crystal & space group & observed & functional & cell volume per atom [Å3/atom] \\
\hline
MnFePtCo & P4mm & - & DFT (PBE) & 13.3 \\
rocksalt lanthanum monoselenide & Fm$\bar{3}$m & volume = 27.60 Å³/atom (diffraction) & r2SCAN+D3(BJ) & 28.0 \\
MnFeTe2 & P-4m2 & - & rev-vdW-DF2 & 21.5 \\
HfGe$_2$SiO$_8$ & Pm & - & DFT (PBEsol) & 9.8 \\
Cd$_3$CoSe$_2$S$_2$ & Amm2 & - & PET-OMat-S (machine-learned potential) & 25.8 \\
HfZr2CN2 & Immm & - & DFT (PBE) & 12.3 \\
Sc$_4$AsP$_3$ & Pm$\bar{3}$m & - & DFT-LDA & 18.0 \\
β-tin germanium & I4$_1$/amd & Ge (Fd-3m): volume = 22.64 Å³/atom (298 K, diffraction) & DFT (PBEsol) & 18.4 \\
Al$_3$Ga$_5$N$_8$ & I$\bar{4}$m2 & - & PET-MAD-S 1.6 (machine-learned potential) & 11.0 \\
Sr2Li2AlSn & P63mc & - & SevenNet-l3i5 (machine-learned potential) & 28.3 \\
Ge$_3$Si$_3$N$_8$ & Imm2 & - & DFT (PBEsol) & 9.1 \\
BaCa$_4$ & I4/m & - & DFT (PBEsol) & 43.9 \\